How well do first-principles methods describe LuRhGe (Pnma)?

Volume
- lab: 17.73 Å³/atom (diffraction)
- calculated, r²SCAN+rVV10: 17.58 Å³/atom
- calculated, DFT-PBE: 18.15 Å³/atom
- calculated, DFT-PBEsol: 17.42 Å³/atom
- calculated, DFT-r2SCAN: 17.79 Å³/atom